First-principles data

compound, space group, system, experiment, theory, result
Ca1 F6 Zn2, P3̄1m, -, -, DFT-HSE06, computed min. direct gap 7.54 eV
ordered Zr₀.₇₅Ti₀.₂₅O₂, Fmm2, NM calculation, -, DFT-HSE06, computed min. direct gap 5.22 eV; ρ_calc 5.67 g/cc
O1 Pd1 Ti2 Zr1, Cmcm, spin-orbit: if heavy, -, "phonons alone in r2SCAN, at 300 K", "phonon contribution to the electrical resistivity at 300 K 71.15 μΩ-cm; electron MFP at 300 K (r²SCAN, incl. SOC correction if any) 2.8 nm"
In1 S6 Y3, Pnnm, -, -, DFT-HSE06, formation energy from the elements -1.9 eV/atom
Ba1 Bi2 O4, C2/m, -, -, "Meep, on r2SCAN with the gap of HSE06", efficiency of one zone of a flat lens at a wavelength of 532 nm 27.3 %
β-NiAl, -, -, bulk modulus = 158 GPa, "r2SCAN, Reuss's bound at 300 K", r2SCAN Reuss-averaged bulk modulus at 300 K 168.3 GPa
Ca2 O3 Sr1, P3̄m1, -, -, DFT-HSE06, computed band gap 5.0 eV
In5SnSb3Te, P1, -, -, Boltzmann equation in the hybrid HSE06, "relative coherence contribution to the lattice thermal conductivity at 300 K (BTE, HSE06) 1.66 %; HSE06 average phonon linewidth-to-frequency ratio at 300 K 1.2 %"